First-principles data

monoclinic MoP2 (C2/m, No. 12) by PET-OMAD-S (machine-learned potential) -> bulk modulus 179 GPa; vs measured: MoP2 (Cmc21): bulk modulus = 238 GPa (equation-of-state fit to compression data)
tetragonal AgZnPO4 (I-4, No. 82) by HSE06 hybrid DFT -> bulk modulus 74 GPa
monoclinic Sc6AsP2Se3 (C2/m, No. 12) by PET-MAD-S 1.6 (machine-learned potential) -> bulk modulus 87 GPa
Sr2AlO4 (I4/mmm) by HSE06 hybrid DFT -> bulk modulus 119 GPa